r2SCAN+D4 run on KCdSb(100) slab (No. 129), 11.9 Å film finished: calculated band gap = 0.5 eV
PBEsol run on Ti2CN(010) slab (No. 65), 4.2 Å film finished: density of states within about 0.2 eV of the Fermi level = 0.379 states/eV per atom
MEAM (force field) run on CoCu(11-20) slab (No. 187), 8.6 Å film finished: surface energy = 1.7 J/m2
PBEsol run on Ti3TaSi8 (No. 8), neutral vacant Si site (VSi) (site 1 of 6), 24-atom cell finished: density of states within about 0.4 eV of the Fermi level = 0.291 states/eV per atom
revPBE run on NiPt (No. 166) finished: volume = 14 Å³/atom
PET-OMat-S+D3(BJ) (machine-learned potential) run on WSeS (P-6m2), Mo substituting for W (next to 6 Se), 1 in 12 finished: substitution energy = -0.4 eV
r2SCAN+rVV10 run on rosiaite-type calcium metaantimonate, N atom occupying an O lattice site (NO), 16.7% N finished: calculated widest gap near the Fermi level = 1.819 eV, calculated gap between filled and empty levels = 1.819 eV [expt.: undoped CaSb2O6 (layered structure, P-31m): band gap = 3.6 eV]
rev-vdW-DF2 run on PdTaNbS6 (Cm), sheet, 1 layer finished: density of states within about 0.2 eV of the Fermi level = 0.162 states/eV per atom
PBEsol run on Y2BiSb3O8Br2 (No. 107) finished: formation energy = -2.1 eV/atom
PBE+D3(BJ) run on WMoTe4 (No. 6), sheet, 1 layer finished: formation energy = 0.0 eV/atom
PBEsol run on CuPt-ordered InGaSb2(11-20) slab, 11.2 Å film finished: surface energy = 0.5 J/m2
RPBE run on In2GaAlO6 (P-6m2), neutral O vacancy (next to 1 Al), 30-atom cell, from the pure elements (remark: doubtful: it includes the strain energy of another functional's geometry) finished: formation energy = 4.3 eV
r²SCAN run on KYS2 (No. 166), As atom occupying a S lattice site (AsS), 7.14% As finished: lattice constant a = 4.075 Å, lattice constant c = 21.89 Å, mean distance from the doped site to its 3 nearest neighbours = 2.880 Å, change in volume per atom = 1.365 %
LDA run on epsilon-indium(II) selenide, sheet, 2 layers finished: electron affinity = 5.0 eV [expt.: InSe (layered, R3m): electron affinity = 4.45 eV (few layers)]
r²SCAN run on CdGa2S4 (Fd-3m), Sb substituting for Cd, 25% Sb finished: calculated gap between filled and empty levels = 0.000 eV
PBEsol run on cobalt disilicide, (110) film, about 10 Å thick, with Ni for the outermost Co finished: magnetic moment = 0.0 μB/atom
vdW-DF run on InGaS2 (R3m), sheet, 2 layers finished: electron effective mass = 0.21 m_e
PBEsol run on CaPbSn2 (No. 10), neutral vacant Sn site (VSn) (site 1 of 4), 24-atom cell, from the pure elements (remark: doubtful: it includes the strain energy of another functional's geometry) finished: formation energy = 1.0 eV
LDA run on Bi4Te3Se3 (No. 166) finished: elastic constant C44 = 37.60 GPa, Poisson's ratio (Hill average) = 0.265
PET-MAD-S 1.6 (machine-learned potential) run on SnSi5 (No. 164), neutral vacant Si site (VSi) (site 1 of 5), 36-atom cell, Si-rich finished: formation energy = 3.9 eV
PBE run on SnSi3S4Se4, sheet (remark: doubtful: the cell and its end members may not have kept one structure) finished: energy of mixing from SiSSe and SnSSe as such sheets = 43.04 meV/atom
r²SCAN run on CSi3(11-20) slab (No. 156), 6.8 Å film finished: mean distance to the nearest neighbour = 1.968 Å, distance between the film's outermost nuclei = 6.679 Å, shortest distance between two atoms = 1.799 Å
PET-MAD-S 1.6 (machine-learned potential) run on HfSiC2 (No. 36), Bi atom occupying a Si lattice site (BiSi), under +1.5% of biaxial strain in the (10-10) plane (on the ordered crystal's own axes), 1 in 8 finished: substitution energy = 3.1 eV
PBE run on Ru3Ga(0001) slab (No. 194), 8.7 Å film finished: surface energy = 1.6 J/m2
PBEsol run on CoPdSi2(001) slab (No. 4), 9.2 Å film finished: density of states within about 0.2 eV of the Fermi level = 0.565 states/eV per atom
PBEsol run on Ca2Mg2CdO5 (No. 71) finished: formation energy = -2.5 eV/atom
MACE-MPA-0 (machine-learned potential) run on Sn2PbCdSeTe3 (No. 47) finished: energy of mixing from Pb3CdSeTe3 and Sn3CdSeTe3 in the Pmmm structure = -2.154 meV/atom
r²SCAN run on SnIn (C2/m) finished: formation energy = 0.1 eV/atom
MACE-MPA-0+D3(BJ) (machine-learned potential) run on MgCuO2 (No. 11) finished: bulk modulus = 129 GPa
PBE+D3(BJ) run on InGaSeTe (R3m), sheet, 2 layers (remark: doubtful) finished: ionization potential = 4.8 eV
r²SCAN run on NbPbS2 (No. 194) (remark: doubtful) finished: density of states within about 0.4 eV of the Fermi level = 0.324 states/eV per atom
PBE run on CaHgAs (P-62m) finished: formation energy = -0.6 eV/atom